Fe$_2$Pd$_4$CuAg (space group P4/mmm), 2/2 SL / MACE-MPA-0 (machine-learned potential) / volume: 14.6 Å³ per atom
SrCaMgH$_6$ (space group P$\bar{3}$m1), 2/2 SL / DFT (LDA) / volume: 10.5 Å³ per atom
Nb3Zn (space group Pm-3n) / SevenNet-0 (machine-learned potential) / volume: 17.3 Å³ per atom
C15 NbCr$_2$ / DFT-PBEsol / volume: 13.5 Å³ per atom [experimental value: volume = 14.13 Å³/atom (diffraction)]